We ran HSE06 on the point defect Va_Nb× in tetragonal Nb4NiGa (space group No. 124) (24-atom cell, from the pure elements) (remark: doubtful: it includes the strain energy of another functional's geometry) and found that its defect formation enthalpy ΔHf is 3.77 eV. When trigonal TiWP2 (space group No. 164) is calculated with r2SCAN, the formation energy is -0.82 eV per atom. When the point defect Ge_S in 1T-titanium disulphide (space group No. 164) (1 in 18) is calculated with rVV10, the DOS within ~0.4 eV of EF is 0.529 states/eV per atom. We ran r2SCAN on Hf substituting for Sc in ScIn2AlN4 (space group Amm2) (1 in 4) and found that its lattice parameter a is 3.407 Å, its unit-cell parameter b is 6.863 Å, its c lattice constant is 9.588 Å, its average bond length at the dopant site (4 nearest neighbors) is 2.050 Å and its per-atom volume change ΔV/V0 is 0.936 %. We ran PET-MAD-S 1.6 (machine-learned potential) on tetragonal NbRhAu (space group No. 107) (remark: doubtful: the cell is unstable against strain in DFT) and found that its elastic stiffness constant C11 is 221.1 GPa, its elastic stiffness constant C12 is 222.9 GPa, its elastic stiffness constant C13 is 132.8 GPa, its elastic stiffness constant C33 is 246.9 GPa and its elastic stiffness constant C44 is 66.14 GPa. When orthorhombic Y3IrO7 (space group No. 63) is calculated with SevenNet-0 (machine-learned potential), the isotropic shear modulus μ (Hill approximation) is 65.60 GPa, the Young's modulus E in the Hill approximation is 170.4 GPa, the highest Γ-point phonon frequency of the simulation cell is 676.5 1/cm, the Poisson's ratio from the Hill-averaged bulk and shear moduli is 0.299, the isotropic aggregate VP is 5.904 km/s and the polycrystalline shear wave velocity is 3.162 km/s. When the point defect Au_Cu in cubic HfCu4Al (space group No. 216) (1 in 16) is calculated with SevenNet-0 (machine-learned potential), the substitutional energy is -0.11 eV. We ran r2SCAN on tetragonal RuIr2Co (space group No. 123) (remark: doubtful) and found that its elastic stiffness constant C44 is 236.6 GPa, its Poisson's ratio from the Hill-averaged bulk and shear moduli is 0.244, its isotropic aggregate VP is 5.754 km/s, its polycrystalline shear wave velocity is 3.347 km/s and its Debye characteristic temperature from elastic data is 467.0 K. We ran r2SCAN on the point defect Zn_Al (4-fold site) in orthorhombic BaPt2Al2 (space group No. 67) (1 in 12) and found that its substitutional energy is 0.53 eV. We ran PBEsol on monoclinic EuIn2O4 (space group No. 12) and found that its average volume per atom is 15.3 A^3/atom. When Mg3Zn2SSe4 (space group C2) is calculated with PET-MAD-S 1.6 (machine-learned potential), the average volume per atom is 24.1 A^3/atom. When monoclinic HfTi2S6 (space group No. 12) is calculated with r2SCAN+D3(BJ), the average volume per atom is 20.1 A^3/atom. We ran HSE06 on the point defect Zn_In in tetragonal In2CuMnS4 (space group No. 121) (1 in 8) and found that its maximum site-projected spin moment is 4.425 μB. We ran PBEsol on Be3CuS4 (space group P-43m) and found that its computed band gap is 0.00 eV. When a (100)-oriented tetragonal TiCoAl surface (space group No. 107) (7.0 Å film) is calculated with PBEsol, the surface energy γ is 2.51 J/m2. When CsAgC2 (space group P42/mmc) is calculated with HSE06, the computed largest spacing between adjacent energy levels near the Fermi level is 3.561 eV and the computed HOMO-LUMO gap is 3.561 eV. When the point defect H_i× in orthorhombic SrPtO3 (space group No. 63) (30-atom cell, from the pure elements) is calculated with MACE-MPA-0 (machine-learned potential), the defect formation enthalpy ΔHf is -0.31 eV. When a (100)-oriented monoclinic Mg3Hf2TaN6 surface (space group No. 12) (13.3 Å film) is calculated with r2SCAN+SOC, the work function is 2.14 eV. We ran PBEsol+DMFT on tetragonal Ti2VCN2 (space group No. 139) and found that its largest long-lived d-shell local moment in the paramagnetic state is 0.320 μB and its max. instantaneous d moment is 1.791 μB. We ran HSE06 on a (11-20)-oriented hexagonal CoCu2 surface (space group No. 187) (4.9 Å film) and found that its work function is 4.32 eV. When the point defect Ag_Ru (site 2 of 4) in trigonal Ru2Co4Cu (space group No. 156) (8.33% Ag) is calculated with PBEsol, the lattice parameter a is 2.570 Å, the c lattice constant is 28.47 Å, the average bond length at the dopant site (12 nearest neighbors) is 2.638 Å and the per-atom volume change ΔV/V0 is 0.355 %. We ran LAK on α-cadmium diphosphide and found that its computed largest spacing between adjacent energy levels near the Fermi level is 1.848 eV and its computed HOMO-LUMO gap is 1.848 eV. In experiments on CdP2 (P43212), the band gap is 2.02 eV (single crystal, 293 K). We ran HSE06 on Ag2HgSiS4 (space group Pmn21) and found that its computed largest spacing between adjacent energy levels near the Fermi level is 1.693 eV and its computed HOMO-LUMO gap is 1.693 eV. We ran PBEsol on a (100)-oriented tetragonal GaAl2BN4 surface (space group No. 82) (10.6 Å film) (remark: doubtful: the gap is so narrow that the bands may be crossed or inverted) and found that its computed Eg^dir is 0.149 eV. When a thin (11-20)-oriented layer of KRhF6 (about 8 Å thick) is calculated with PBEsol, the lattice parameter a is 4.965 Å, the unit-cell parameter b is 6.523 Å, the nearest-neighbor distance averaged over all atoms is 1.977 Å and the out-of-plane distance between the outermost atoms is 6.587 Å. When In2TeSe (space group P-3m1) is calculated with TASK, the electron effective mass is 0.17 m_0. We ran vdW-DF3-opt1 on monoclinic strontium pyrotantalate (Sr2Ta2O7) (space group No. 12) and found that its electron effective mass is 0.55 m_0. We ran r2SCAN+D3(BJ)-ATM on the (10-10) surface of SrRh2Zn (space group R-3m) (7.6 Å film) and found that its surface energy γ is 1.56 J/m2. When Ge2Te3 (space group P-31m) is calculated with SevenNet-0 (machine-learned potential) (remark: doubtful: it includes the strain energy of another functional's geometry), the formation energy is -0.08 eV per atom. When a neutral S vacancy (site 1 of 5) in Hf3ZrS5Te3 (space group Pm) (24-atom cell, from the pure elements) is calculated with vdW-DF2 (remark: doubtful: it includes the strain energy of another functional's geometry), the defect formation enthalpy ΔHf is 4.22 eV. When cubic MgLaYAl (space group No. 216) is calculated with PBEsol, the DOS within ~0.2 eV of EF is 0.698 states/eV per atom, the average Fermi velocity is 2.741 10⁵ m/s, the isotropic shear modulus μ (Hill approximation) is 31.88 GPa, the Young's modulus E in the Hill approximation is 79.09 GPa, the elastic stiffness constant C11 is 70.85 GPa and the elastic stiffness constant C12 is 40.77 GPa. We ran r2SCAN+rVV10 on the point defect Al_As (4-fold site) in monoclinic YCuAs2 (space group No. 12) (1 in 16) (remark: doubtful: the cells may differ in a second way, such as a distortion that only some of them made, so their differences needn't come from the stated change) and found that its substitutional energy is 2.29 eV.